According to DFT-PBE, BaAl4 [I4/mmm] has a volume of 23.8 Å^3/atom.
According to MACE-MPA-0 (machine-learned potential), AlInGa2O6 [P-3m1] (+1.5% biaxial strain in the (10-10) plane) has a volume of 11.2 Å^3/atom.
According to HSE06@PBE, a 2D slab of WS2 (tungsten disulfide) (keeping the WSe2 lattice) has an electron affinity of 4.26 eV.
At the DFT (r2SCAN) level, PbSn [P4/mmm] shows a ρ_calc of 8.733 g cm⁻³, an average distance from each atom to its closest neighbor of 3.106 Å, an a-axis lattice constant of 3.158 Å, a cell length c of 6.212 Å and an average distance from the Sn site to its 6 nearest neighbors of 3.141 Å.
According to RPBE, α-yttrium trialuminide ((0001) plane strained biaxially by -3.6%) has a volume of 19.3 Å^3/atom.
In experiments on unstrained ScN (Fm-3m), the band gap is 0.9 eV. At the DFT-PBEsol level, ScN (scandium nitride) [Fm-3m] (keeping the InN lattice) (remark: doubtful: the gap is so narrow that the bands may be crossed or inverted) shows a calculated bandgap energy of 0.03 eV.
At the DFT-PBEsol level, InAlPSb [R3m] (+2% biaxial strain in the (0001) plane) shows a volume of 28.0 Å^3/atom.
At the SevenNet-0 (machine-learned potential) level, SnSi3Ge4 [I-42m] (+2.4% shear strain between [001] and [110]) (remark: without LO-TO splitting) shows a highest-frequency Γ mode without LO–TO splitting of 336 cm^-1.
According to DFT-PBEsol, orthorhombic zinc monoantimonide (uniaxial strain ∥ [100]: -1%) has a lowest optical phonon frequency at Γ (imaginary shown as negative) of 33.91 cm^-1.
At the DFT (r2SCAN) level, K3NaCrCl6 [R-3m] shows an a-axis lattice constant of 12.71 Å, a cell length c of 6.786 Å, a ρ_calc of 2.125 g cm⁻³, an average distance from each atom to its closest neighbor of 2.702 Å, a min. Cl–1NN distance of 2.524 Å and a maximum first-shell Cl–neighbour separation r_max of 2.524 Å.
At the r²SCAN+rVV10 level, AlTaC2 [P4/mmm] shows a formation energy of -0.25 eV atom⁻¹.
At the PET-OMat-S (machine-learned potential) level, In4GaAlN6 [P3m1] (remark: without LO-TO splitting) shows a highest-frequency Γ mode without LO–TO splitting of 727 cm^-1.
According to DFT-PBE, PtCoTe2 [R-3m] has an average DOS within approximately ±0.2 eV of the Fermi level of 0.753 states/eV per atom, an average vF of 3.043 10⁵ m/s, a directionally averaged bare plasma frequency of 3.411 eV, a bare in-plane plasma frequency ωp,ab of 3.835 eV, a ⟨ρλ⟩ (orientational average) of 15.46 10⁻¹⁶ Ω m² and an ab-plane ρ × λ of 12.85 10⁻¹⁶ Ω m².
In the lab, PbO (P4/nmm) shows a volume of 19.65 Å³/atom (30 K, diffraction). At the rev-vdW-DF2 level, litharge (lead(II) oxide) shows a volume of 20.5 Å^3/atom.
At the SevenNet-l3i5+D3(BJ) (machine-learned potential) level, MgSn7O8 [R3m] shows a lowest optical phonon frequency at Γ (imaginary shown as negative) of -27.74 cm^-1.
According to DFT (r2SCAN), rocksalt lead selenide [Fm-3m] ((001) plane strained biaxially by +1%) has a strain energy of 2.294 meV/atom and a mean in-plane stress σ∥ (positive = tensile) of 1.305 GPa.
According to PET-OMAD-S (machine-learned potential), ScAg2 [I4/mmm] has a volume of 18.0 Å^3/atom.
As measured, Sb2O3 (Fd-3m) has a = 11.16 Å (D6_1 (cubic), diffraction) and a density of 5.5 g/cm³ (senarmontite, specific gravity of mineral). At the r²SCAN+D3(BJ) level, Sb2O3 (antimony trioxide) [Fd-3m] shows an a-axis lattice constant of 11.06 Å, a ρ_calc of 5.728 g cm⁻³, an average distance from each atom to its closest neighbor of 1.987 Å, a min. Sb–1NN distance of 1.987 Å and a maximum first-shell Sb–neighbour separation r_max of 1.987 Å.
At the PET-MAD-S 1.6 (machine-learned potential) level, ScIrAs [P-62m] shows a formation energy of -1.09 eV atom⁻¹.
According to AM05, rocksalt titanium nitride [Fm-3m] ((001) plane strained biaxially by +0.75%) (remark: without LO-TO splitting) has a highest-frequency Γ mode without LO–TO splitting of 545 cm^-1.
At the DFT-PBE level, Sr2ScNbO6 [P4/mmm] (remark: doubtful) shows a mean electronic dielectric constant ε∞ of 5.125.
At the DFT-PBE level, rocksalt europium sulfide (uniaxial strain ∥ [111]: -0.8%) (remark: doubtful) shows an average DOS within approximately ±0.2 eV of the Fermi level of 0.728 states/eV per atom and a spin polarisation in the vicinity of the Fermi level of 82.84 %.
At the HSE06@PBE level, Sn3S5Se [P3m1] (uniaxial strain ∥ [0001]: -3%) shows a calculated lowest direct bandgap of 1.953 eV.
According to MACE-MPA-0 (machine-learned potential), BaCaTi2O6 [P4mm] (uniaxially strained by +2% along [110], zero transverse strain) has a strain energy of 4.630 meV/atom and a uniaxial normal stress (compression negative) of 5.671 GPa.